r²SCAN run on Th7Co4Ge2Si7 [#11], helium at an interstitial site (He_{i}) finished: interstitial helium binding energy = -1.19 eV, partial atomic volume of a single added He atom = 4.4 Å3, net spin moment change of the simulation cell after inserting one helium atom = 0.08 μB
r²SCAN run on Hf2Au2N [P-3m1] finished: calculated density = 15.46 g cm⁻³, energy above the convex hull of competing phases = 157 meV/atom, cohesion energy = 5.87 eV/atom, density of states at the Fermi energy = 0.69 per eV per atom
r²SCAN+rVV10 run on GaAlS3 [#36] finished: magnetization M = 0.00 Bohr magnetons per atom
r²SCAN+rVV10 run on Cu(NH3)2Br [C2/c] finished: average volume per atom = 10.9 Å³ per atom [measured: volume = 11.30 Å³/atom (100 K, diffraction)]
PBEsol run on CaRh3Zn2 [#191], neutral calcium vacancy (V_{Ca}), Ca-rich finished: E_f = 4.45 eV
r²SCAN+rVV10 run on CsKIn2F6 [#7] finished: magnetization M = 0.00 Bohr magnetons per atom
r²SCAN+rVV10 run on NdTe2 [#129] finished: bulk modulus B = 62 GPa
r²SCAN run on Zr3NiPt2(311) [#63], spin-paired calculation finished: specific surface energy = 1.68 J/m^2
r²SCAN run on Ba3Si6O12N2 [#147] finished: average volume per atom = 13.8 Å³ per atom
r²SCAN run on YIr3Sn2 [P6mm] finished: magnetization M = 0.00 Bohr magnetons per atom
HSEsol run on Cu16Zn7InSn8PTe7Se24 [#8] finished: calculated energy band gap = 0.50 eV
r²SCAN run on Ce2Lu2O7 [Fd-3m] finished: magnetization M = 0.00 Bohr magnetons per atom
B3LYP run on Ca15PtSn16O48 [P1] finished: average volume per atom = 13.7 Å³ per atom
r²SCAN run on CoNi2(013) [#71] finished: specific surface energy = 2.27 J/m^2
r²SCAN run on LaPd4B(013) [#62] finished: specific surface energy = 1.45 J/m^2
r²SCAN+rVV10 run on BaAc2GeSe2(010) [#59] finished: specific surface energy = 0.61 J/m^2
r²SCAN+rVV10 run on S(11-20) [#154] finished: specific surface energy = 0.15 J/m^2
r²SCAN run on MgIn2Ge3O10 [#38] finished: magnetization M = 0.00 Bohr magnetons per atom
r²SCAN run on MoO3 [#182] finished: average volume per atom = 14.7 Å³ per atom [measured: MoO3 (Pnma): volume = 12.68 Å³/atom (diffraction)]
r²SCAN+rVV10 run on Te2SO7 [#31] finished: exfoliation energy (E_exf) = 45.6 meV Å⁻², exfoliation energy E_exf (dispersion term omitted) = 29.4 meV Å⁻²
HSE06 run on Te2S [C2] finished: calculated energy band gap = 1.21 eV
PBEsol run on Ta3Ir [#223] finished: ΔE_f = -0.48 eV/atom
r²SCAN run on Mg3Ti4Co4Cu3Sb7(2-1-13) [#146], spin-paired calculation (remark: may be polar) finished: specific surface energy = 1.38 J/m^2
HSE06 run on Hg2Ta2O7 [#15] finished: calculated min. direct gap = 2.82 eV, calculated band gap with SOC = 2.73 eV, calculated density = 10.14 g cm⁻³, energy above the convex hull of competing phases = 27 meV/atom [measured: Hg2Ta2O7 (Fd-3m): band gap = 1.8 eV (n-type electrode)]